Calculated properties

crystal  space group  case  experiment  theory  volume per atom [Å³ per atom]
NiIrGeSi  Pmc2<sub>1</sub>  +2.4% uniaxial strain along [001]  -  PET-OMat-S (machine-learned potential)  14
zinc-blende cadmium(II) telluride  F-43m  -  volume = 34.01 Å³/atom (diffraction)  PET-OMAD-S+D3(BJ) (machine-learned potential)  33
heazlewoodite (nickel subsulphide)  -  +1.5% biaxial strain in the (0001) plane  unstrained Ni3S2 (R32): volume = 13.50 Å³/atom (diffraction)  rev-vdW-DF2  14
CSi<sub>5</sub>  I-4m2  -  -  PET-OMat-S (machine-learned potential)  17
SbNbP2Cl2  P-6m2  1 GPa  -  PBE+D3(BJ)  23
rutile SnO2  P42/mnm  -  volume = 11.92 Å³/atom (diffraction)  DFT (r2SCAN)  12
GeSi<sub>8</sub>C<sub>3</sub>  Cm  -1% uniaxial strain along [001]  -  rev-vdW-DF2  16
Ga<sub>3</sub>In<sub>3</sub>S<sub>2</sub>Se<sub>4</sub>  Cm  -2% uniaxial strain along [100]  -  rev-vdW-DF2  26
SnPb2S3  I4/mmm  -0.75% uniaxial strain along [001]  -  PET-OMAD-S (machine-learned potential)  25
InSn  Pm-3m  -  -  DFT (PBEsol)  26
Ge3Si5  P3m1  -3% biaxial strain in the (0001) plane  -  GFN1-xTB (tight binding)  22
β-gallia  -  +0.75% biaxial strain in the (010) plane  unstrained Ga2O3 (C2/m): volume = 10.44 Å³/atom (273 K, diffraction)  MACE-MPA-0 (machine-learned potential)  11
Nb<sub>5</sub>TiC<sub>3</sub>N<sub>3</sub>  Cm  -2.4% biaxial strain in the (010) plane  -  DFT (PBE)  11
elpasolite caesium silver indium chloride  -  at 1 GPa  Cs2AgInCl6 (Fm-3m) at ambient pressure: volume = 28.68 Å³/atom (213 K, diffraction)  DFT (PBE)  29
Nb<sub>3</sub>ZrC<sub>4</sub>  R-3m  +3% biaxial strain in the (0001) plane  -  PET-OMAD-S (machine-learned potential)  12
Nb<sub>2</sub>SSe<sub>3</sub>  P-6m2  +1.5% biaxial strain in the (0001) plane  -  PBE+D3(BJ)  21
Sn<sub>4</sub>S<sub>5</sub>Se<sub>3</sub>  Cm  -  -  DFT (PBEsol)  24
L21 SnFe<sub>2</sub>Ti  -  -1% biaxial strain in the (001) plane  unstrained SnFe2Ti (Fm-3m): volume = 13.96 Å³/atom (diffraction)  DFT (PBEsol)  13
MoVN2  P4/mmm  at 15 GPa  -  DFT (PBEsol)  9
Mn<sub>5</sub>Si<sub>3</sub>  P6<sub>3</sub>/mcm  -  volume = 12.38 Å³/atom (diffraction)  DFT (PBEsol)  11
RhRu<sub>11</sub>  Amm2  -2.4% biaxial strain in the (010) plane  -  r²SCAN+D3(BJ)  13
antifluorite Li2Te  Fm-3m  +0.75% uniaxial strain along [001]  unstrained Li2Te (Fm-3m): volume = 22.93 Å³/atom (diffraction)  PET-MAD-S 1.6 (machine-learned potential)  23
bct Sn  I4/mmm  -1.2% uniaxial strain along [100]  unstrained Sn (I4/mmm): volume = 29.51 Å³/atom (diffraction)  DFT (PBEsol)  26
lanthanum aluminum oxide  I4/mcm  -1% uniaxial strain along [001]  unstrained LaAlO3 (Pm-3m): volume = 11.08 Å³/atom (diffraction)  PET-MAD-S 1.6 (machine-learned potential)  11
Ag<sub>4</sub>Sc  I4/m  -  volume = 17.58 Å³/atom (diffraction)  DFT (PBEsol)  17
W<sub>5</sub>Nb<sub>2</sub>  C2/m  -  -  DFT (PBEsol)  16
Na2Pb2Cl3I3  P-4m2  at 2 GPa  -  PET-OMat-S+D3(BJ) (machine-learned potential)  37
Hf<sub>2</sub>PbCaO<sub>6</sub>  P4/mmm  -  -  DFT (PBEsol)  14
Pb<sub>3</sub>GeS<sub>4</sub>  P4/mmm  -  -  DFT (LDA)  23
TiO2  P3221  -  TiO2 (P42/mnm): volume = 10.39 Å³/atom (300 K, diffraction)  DFT (PBEsol)  20
Al<sub>2</sub>GaAs<sub>3</sub>  P3m1  -  -  PET-OMAD-S+D3(BJ) (machine-learned potential)  22
silicon dioxide  C2/c  -  volume = 17.22 Å³/atom (diffraction)  DFT (PBEsol)  15